DFT results

NbO₈TaY₂ (space group Immm, No. 71) by DFT-r2SCAN → computed band gap 2.77 eV
Co₂Nb₂O₇ (space group C2/c, No. 15) by DFT-r2SCAN → total magnetic moment per atom 0.00 μB/atom
LiCuO2 (space group R-3m) by DFT-PBEsol (remark: not the ground state) → cell volume per atom 8.6 Å^3/atom
O₅PV₂ (space group C2/c, No. 15) by PBE+U → cell volume per atom 11.8 Å^3/atom
InN₄Sc₃ (space group P4̄3m, No. 215) by DFT-PBE → unit cell dimension a 4.930 Å, ρ_calc 4.236 g/cm3, average nearest-neighbor distance ⟨dNN⟩ 2.125 Å, minimum first-shell coordination distance d_min of N 2.114 Å, first-shell N bond distance (max.) 2.199 Å
Lu₂O₆ScY (space group R3, No. 146), (112̄0) in-plane biaxial strain of -0.5% by DFT-r2SCAN → out-of-plane strain normal to (112̄0) 0.312 %
MoNbRu₆ (space group P4/mmm, No. 123), (001) plane strained biaxially by +3%, remaining dimensions unchanged by DFT-r2SCAN → near-Fermi-level density of states (DOS, window half-width ≈ 0.2 eV) 1.087 states/eV per atom, energy relative to the unstrained structure 48.78 meV/atom, avg. in-plane stress (+ = tension) 17.21 GPa
tetragonal BaO₃Ti, uniaxial [100] strain of +2% by rigid-ion Morse (force field) (remark: doubtful; without LO-TO splitting) → top zone-centre optical mode 644 cm-1 [observed: unstrained BaO3Ti (P4mm): highest zone-centre phonon 515 cm⁻¹ (single crystal, Raman)]
Co₃Pd (space group R3̄m, No. 166) by DFT-PBE → ρ_calc 9.657 g/cm3, average nearest-neighbor distance ⟨dNN⟩ 2.498 Å, unit cell dimension a 2.596 Å, lattice constant c 25.03 Å, mean bond length between the Pd site and its 12 nearest neighbours 2.635 Å
N₂TaW (space group P4/mmm, No. 123) by DFT-r2SCAN → ρ_calc 15.59 g/cm3, average nearest-neighbor distance ⟨dNN⟩ 2.185 Å, unit cell dimension a 3.094 Å, lattice constant c 4.371 Å, mean bond length between the W site and its 6 nearest neighbours 2.187 Å
K₆O₇Si₂ (space group P2₁/c, No. 14), (100) plane strained biaxially by +4.5%, remaining dimensions unchanged by DFT-r2SCAN → energy relative to the unstrained structure 20.14 meV/atom, avg. in-plane stress (+ = tension) 4.076 GPa
wurtzite AsGa (space group P6₃mc, No. 186) by DFT-PBEsol → unit cell dimension a 3.994 Å, lattice constant c 6.582 Å, ρ_calc 5.283 g/cm3, average nearest-neighbor distance ⟨dNN⟩ 2.451 Å [observed: a = 3.989, c = 6.564 Å (powder); AsGa (F-43m): density 5.3169 g/cm³ (single crystal, 298 K)]
In₂N₇Sc₃Y₂ (space group Imm2, No. 44) by DFT-PBE → cell volume per atom 12.9 Å^3/atom
MoO₆W (space group Pmma, No. 51), (100) in-plane biaxial strain of +1% by DFT-PBE → energy relative to the unstrained structure 2.620 meV/atom, avg. in-plane stress (+ = tension) 3.207 GPa
InBAlN3 (space group P3m1) by DFT-PBE → average electron effective mass 0.26 m_0
Hg₃P₂ (space group Ia3̄, No. 206) by DFT-PBEsol → cell volume per atom 23.8 Å^3/atom